compound & space group & system & method & remark & result & observed \\
\hline
Tc2NbTi & Fm-3m & (311) face & r²SCAN+rVV10 & - & WF 3.86 eV & - \\
SnMgCu2Te4 & I-42m & - & HSE06 with spin-orbit coupling where it matters, averaged at 300 K, over all directions & - & HSE06 mean hole effective mass mh* 0.48 mₑ & - \\
Al4Fe3Mn2 & I4/mmm & elements: metals & DFT (r2SCAN) & - & lowest energy change on exchanging the positions of two dissimilar atoms -0.19 eV & - \\
Ag2MgGeO4 & Pc & - & DFT (r2SCAN) & - & enthalpy of formation -1.49 eV/atom & - \\
Cu2HgGeTe2Se2 & C2 & - & HSEsol & - & theoretical bandgap energy 0.45 eV & - \\
Sn3Ti5O & P63/mcm & (10-12) face & DFT (r2SCAN) & - & WF 4.16 eV & - \\
rock-salt RbF & Fm-3m & (100) surface & DFT (r2SCAN) & - & ionization energy 6.04 eV & - \\
Cu2Li3O4 & C2/m & (001) face & DFT (r2SCAN) & - & surface formation energy 0.51 J/m² & - \\
naldrettite (Pd2Sb) & - & - & DFT (r2SCAN) & - & D_calc 10.53 g/cm3; signed distance to the hull of all other phases (positive above) -2 meV atom⁻¹; cohesive energy (E_coh) 4.03 eV/atom; electronic density of states at the Fermi level N(EF) 0.24 per eV per atom & density 10.694 g/cm³ (naldrettite, calculated from X-ray cell) \\
In5NiPu & P4/mmm & - & DFT (r2SCAN) & - & D_calc 9.24 g/cm3; signed distance to the hull of all other phases (positive above) -13 meV atom⁻¹; cohesive energy (E_coh) 3.20 eV/atom; electronic density of states at the Fermi level N(EF) 0.47 per eV per atom & - \\
ZrSc3BN3 & Pm-3m & - & DFT (r2SCAN) & - & bulk modulus B 193 GPa & - \\
Ti3Sb & Pm-3n & - & DFT (r2SCAN) & - & volume 17.9 Å³ per atom & volume 17.76 Å³/atom (diffraction) \\
InY3N2 & P63/mmc & - & r²SCAN+rVV10 & - & volume 18.8 Å³ per atom & - \\
InZnBa & C2/m & - & r²SCAN+rVV10 & - & magnetization M 0.00 μB per atom & - \\
MgO2 & Pa-3 & P on O's site & r²SCAN, against HSE06's band edges & - & acceptor charge transition level referenced to the VBM 2.17 eV; energy separation between the deepest defect level and the nearest band edge 2.17 eV; photon energy ħω_max at the maximum of the defect emission band 2.94 eV; classical barrier for nonradiative carrier capture 1.75 eV & - \\
Ag2Ba4O & P21/m & (011) face & RPBE & relaxed again to a volume 8% larger than its try's & CO adsorption energy (RPBE) -0.57 eV; adsorption energy of atomic carbon at the GGA-RPBE level 3.60 eV; ΔE_C* − ΔE_CO* from RPBE 4.17 eV & - \\
GaMg2PN4 & Pmn21 & (010) face & DFT (r2SCAN) & - & surface formation energy 1.57 J/m² & - \\
MgBe15Se8S8 & Fmm2 & - & r²SCANh & - & theoretical bandgap energy 3.49 eV & - \\
Mg4Te3S & Pmm2 & (100) face & r²SCAN+rVV10 & - & surface formation energy 0.49 J/m² & - \\
YGeTe3 & C2/m & - & r²SCAN+rVV10 & - & volume 31.7 Å³ per atom & - \\
C15 Co2Nb & Fd-3m & - & DFT (r2SCAN) & - & largest site-resolved magnetic moment 1.60 μB; Js 1.00 T; absolute DOS spin polarization at EF 4 %; magnetic energy difference ΔE = E_other − EFM (lowest-energy other order) 67 meV per magnetic atom & - \\
AlB2-type calcium disilicide & P6/mmm & - & DFT (r2SCAN) & - & D_calc 2.62 g/cm3; cohesive energy (E_coh) 4.14 eV/atom; electronic density of states at the Fermi level N(EF) 0.508 per eV per atom & CaSi2 (R-3m): density 2.5 g/cm³ (298 K) \\
Y3Sb2S & P-3m1 & - & DFT (r2SCAN) & - & G 45 GPa; elastic modulus 112 GPa & - \\
IrHo & Pm-3m & (221) face & DFT (r2SCAN) & - & surface formation energy 1.77 J/m² & - \\
orthorhombic magnesium germanium nitride & Pna21 & - & r²SCAN, without spin-orbit coupling, over all directions & - & average electron effective mass 0.27 mₑ & - \\
InAsS4 & I-4 & Mo incorporated on the In sublattice (Mo_{In}) & r²SCAN+rVV10, against HSE06's band edges & - & donor ionization energy ΔED from the conduction band edge 1.38 eV; acceptor charge transition level referenced to the VBM 1.83 eV; energy separation between the deepest defect level and the nearest band edge 1.38 eV & - \\
NaGdTi2O6 & Pmn21 & neutral Ti vacancy & r²SCAN+U & - & change in net magnetic moment per vacancy 0.00 μB & - \\
PtY2BaO5 & P4/mbm & - & hybrid DFT (HSE06) & - & theoretical direct band gap 4.09 eV & - \\
MgHgZn2S4 & I-42m & (110) surface & r²SCAN+rVV10 & - & surface formation energy 0.62 J/m² & - \\
K7Ca8Bi8ZnCl48 & P1 & - & HSEsol & - & theoretical bandgap energy 1.52 eV & - \\
FeCaPH & P4/nmm & - & DFT (r2SCAN) & - & D_calc 3.61 g/cm3; signed distance to the hull of all other phases (positive above) -26 meV atom⁻¹; cohesive energy (E_coh) 3.91 eV/atom & - \\
Sc2Mo3O12 & Pbcn & interstitial Ni & the study of a defect (r²SCAN, against HSE06's band edges) & - & formation energy of the defect with the Fermi level at mid-gap, under growth conditions that favour it -0.04 eV; interstitial formation energy at mid-gap (elemental reference) -0.04 eV & - \\